rock-salt NdTe: calculated and measured properties

Formation energy. Measurements give -72 kcal/mol, or -1.56 eV/atom (formation enthalpy, 298 K). Calculations give -1.689 eV/atom with r2SCAN+rVV10, -1.46 eV/atom with the RPA on formation and cohesion (on r2SCAN's orbitals), -1.421 eV/atom with PBE, -1.455 eV/atom with PBEsol and -1.675 eV/atom with r2SCAN.

Volume. Measurements give 30.69 Å³/atom (diffraction). Calculations give 32.31 Å³/atom with PBE+U, 30.75 Å³/atom with PBEsol, 32.19 Å³/atom with PET-OMat-S (machine-learned potential), 31.69 Å³/atom with r2SCAN+rVV10, 33.46 Å³/atom with PBE, 32.2 Å³/atom with r2SCAN and 32.12 Å³/atom with MACE-MPA-0 (machine-learned potential).

Density. Experiment gives 7.4 g/cm³ (cubic, theoretical density). Calculations give 7.02 g/cm³ with r2SCAN, 7.12 g/cm³ with r2SCAN+rVV10, 7.34 g/cm³ with PBEsol and 6.746 g/cm³ with PBE.

Lattice constant a. In the lab it is 6.3 Å (diffraction), 6.249 Å (diffraction), 6.282 Å (diffraction) and 6.262 Å (diffraction). Calculations give 6.444 Å with PBE.